Computed values

[r2SCANh] PbCd2SeTe2 (space group Cm): calculated smallest valence-to-conduction band gap at the same k-point = 2.286 eV
[B1WC] C10H4Cl2N2S (space group P-1), at 1.5 GPa: calculated smallest valence-to-conduction band gap at the same k-point = 2.322 eV
[GLLB-SC] C2HgN2O2 (space group Cmce), at 3 GPa: calculated smallest valence-to-conduction band gap at the same k-point = 5.945 eV; vs measured: C2HgN2O2 (Cmce) at ambient pressure: optical gap 4.4 eV (optical measurement)
[DFT (LDA)] Zn2PAs3 (space group Cmc21): calculated smallest valence-to-conduction band gap at the same k-point = 0.377 eV
[SCAN+rVV10] CsRbCaH4 (space group Cmcm): calculated smallest valence-to-conduction band gap at the same k-point = 3.481 eV
[GW (G₀W₀@r2SCAN)] Na2SnBrI3 (space group I4mm), at 6 GPa: calculated smallest valence-to-conduction band gap at the same k-point = 0.612 eV
[HSE06+D3(BJ)] XeN2O4F2 (space group P-1): calculated smallest valence-to-conduction band gap at the same k-point = 4.528 eV, G_H = 4.44 GPa, Hill-averaged Young's modulus = 11.13 GPa, ν (Hill average) = 0.254
[DFT (r2SCAN)] NaAuI6 (space group P-1): calculated smallest valence-to-conduction band gap at the same k-point = 1.051 eV
[DFT (PBEsol)] AgCuHgHfS4 (space group I-4): calculated smallest valence-to-conduction band gap at the same k-point = 0.849 eV
[DFT (LDA)] Cd2In2O5 (space group R3m) (remark: doubtful: the gap is so narrow that the bands may be crossed or inverted): calculated smallest valence-to-conduction band gap at the same k-point = 0.110 eV
[DFT (PBEsol)] PbZn7O8 (space group P3m1), +4.5% biaxial strain in the (0001) plane: calculated smallest valence-to-conduction band gap at the same k-point = 1.874 eV
[hybrid DFT (HSE06)] ZnWO4 (space group P2/c), -2% biaxial strain in the (010) plane: calculated smallest valence-to-conduction band gap at the same k-point = 4.438 eV, elastic strain energy = 7.957 meV per atom, mean in-plane stress σ_∥ (positive = tensile) = -5.545 GPa
[HSE06+D3(BJ)] C12H12O4 (space group C2/m), at 4.5 GPa: calculated smallest valence-to-conduction band gap at the same k-point = 5.769 eV
[HSE06+D3] HfSnPtSe6 (space group R3): calculated smallest valence-to-conduction band gap at the same k-point = 1.986 eV
[hybrid DFT (HSE06)] RbAgC2N2 (space group R-3m): calculated smallest valence-to-conduction band gap at the same k-point = 5.058 eV, median of the optical transition energies = 10.29 eV
[evGW0@r2SCAN] MgZn3STe3 (space group Amm2), -2% uniaxial strain along [100]: calculated smallest valence-to-conduction band gap at the same k-point = 1.713 eV